Computed values

formula	symmetry	case	functional	average volume per atom [Å3/atom]	measured
CdTeMoO6	P-421m	-2.4% biaxial strain in the (001) plane	rev-vdW-DF2	13.7	unstrained CdTeMoO6 (P-421m): volume = 14.05 Å³/atom (diffraction)